First-principles data

* epsilon-dititanium nitride: r²SCAN unit cell dimension a 4.935 angstrom, cell length c 3.023 angstrom, calculated density 4.950 g cm⁻³, average nearest-neighbor distance ⟨dNN⟩ 2.072 angstrom, closest atom–atom distance 2.072 angstrom [experiment: a = 4.945, c = 3.034 Å (rutile), density 4.91 g/cm³ (X-ray density)]
* Ca5Ge3 (space group I4/mcm), Si substituting for Ge (8-fold site), 1 in 12: r²SCAN unit cell dimension a 7.689 angstrom, cell length c 14.79 angstrom, average distance from the dopant site to its 8 nearest neighbors 3.262 angstrom, ΔV/V (per-atom volumes) -0.156 %
* Pt3Al (space group Pm-3m), Si substituting for Al, 1 in 8: r²SCAN unit cell dimension a 3.887 angstrom, average distance from the dopant site to its 12 nearest neighbors 2.743 angstrom, ΔV/V (per-atom volumes) -0.180 %
* La2Cu2O5 (space group Pbam): r²SCAN unit cell dimension a 5.435 angstrom, cell parameter along the b axis 10.50 angstrom, cell length c 3.898 angstrom [experiment: a = 5.535, b = 10.449, c = 3.873 Å (10 K, diffraction, on the paper's own axes)]
* RuLa3 (space group Pnma), Zr-for-La substitution (site 1 of 2), 8.33% Zr-doped: r²SCAN unit cell dimension a 7.239 angstrom, cell parameter along the b axis 10.06 angstrom, cell length c 6.626 angstrom, average distance from the dopant site to its 2 nearest neighbors 2.601 angstrom, ΔV/V (per-atom volumes) -3.204 %
* Hf8Ga2C3N3 (space group P-3m1): r²SCAN unit cell dimension a 3.257 angstrom, cell length c 24.25 angstrom
* SnY4Te4 (space group C2/m), Cd-for-Y substitution (next to 1 Sn and 5 Te), 8.33% Cd-doped: r²SCAN unit cell dimension a 14.75 angstrom, cell parameter along the b axis 4.334 angstrom, cell length c 10.85 angstrom, average distance from the dopant site to its 6 nearest neighbors 3.229 angstrom, ΔV/V (per-atom volumes) 0.014 %
* BaAl2S2Se2 (space group Cccm), O substituting for S, 1 in 8: HSE unit cell dimension a 6.021 angstrom, cell parameter along the b axis 11.27 angstrom, cell length c 11.17 angstrom, average distance from the dopant site to its 2 nearest neighbors 1.768 angstrom, ΔV/V (per-atom volumes) -2.039 %
* Al3NiIr2Y3 (space group P-62m): r²SCAN unit cell dimension a 6.875 angstrom, cell length c 4.087 angstrom, calculated density 7.850 g cm⁻³, average nearest-neighbor distance ⟨dNN⟩ 2.693 angstrom, closest atom–atom distance 2.598 angstrom
* CdGeTeO6 (space group P312), F substituting for O, 1 in 18: r²SCAN unit cell dimension a 5.110 angstrom, cell length c 4.854 angstrom, average distance from the dopant site to its 2 nearest neighbors 2.165 angstrom, ΔV/V (per-atom volumes) 1.935 %
* Co5La2B4 (space group Fmmm), Fe-for-Co substitution (site 2 of 3), 1 in every 15 substituted: r²SCAN unit cell dimension a 5.177 angstrom, cell parameter along the b axis 9.560 angstrom, cell length c 10.64 angstrom, average distance from the dopant site to its 4 nearest neighbors 2.019 angstrom, ΔV/V (per-atom volumes) 0.016 %
* Fe3VZr2 (space group P6_3/mmc): GGA-PBEsol unit cell dimension a 5.016 angstrom, cell length c 7.748 angstrom